First-principles data

- Ca2NiSi in R3m: r2SCAN average interband ε_2 from 800 to 2500 nm 24.6, average 700–1350 nm optical absorption per particle volume for a small spherical nanoparticle in water 7.5 μm² per μm³, average 400–700 nm optical absorption per particle volume for a small spherical nanoparticle in water 44.2 μm² per μm³
- GaSiTe3 in P-31m: HSE06+D3 calculated smallest valence-to-conduction band separation at the same k-point 0.67 eV, calculated electronic band gap E_g with SOC included 0.13 eV, mass density 5.88 g/cc, energy relative to competing phases 23 meV per atom
- Li2BaSiS4 in I-42m: r2SCAN+rVV10 incompressibility 47 GPa
- ScIrSb in Pnma: r2SCAN net magnetic moment μ 0.0 μB/atom
- KAlSi3O8 in P-1, (100) surface: r2SCAN surface formation energy 1.1 J/m2
- Tl3TaO4 in P63: r2SCANh calculated band-gap energy 3.7 eV
- GdFeO3-type BiRhO3: HSE06 calculated smallest valence-to-conduction band separation at the same k-point 1.99 eV, calculated electronic band gap E_g with SOC included 1.67 eV; vs experiment: band gap = 1.3 eV (powder, diffuse reflectance)
- InAsSe in Pbam: G0W0@r2SCAN G0W0 onset of fast impact ionisation for electrons 5.18 eV, onset energy of fast impact ionization for holes (G0W0) 4.1 eV, electron lifetime τ(E_c + 15 eV) from G_0W_0 0.52 fs, calculated G₀W₀ bandgap E_g entering the impact ionisation rates 1.43 eV
- (101)-oriented La3As2O surface in Pnma: r2SCAN+rVV10 surface formation energy 0.9 J/m2
- Ca2Ni3Si5 in Ibam: r2SCAN electron-phonon resistivity at 300 K 32 μΩ·cm
- Pt5GaP in P4/mmm: r2SCAN atomic volume 15 Å³/atom
- Sr2Zr7O16 in R-3, temperature: 300: r2SCAN c-axis lattice thermal conductivity at 300 K from the Boltzmann transport equation with r2SCAN 6.69 W/(m K)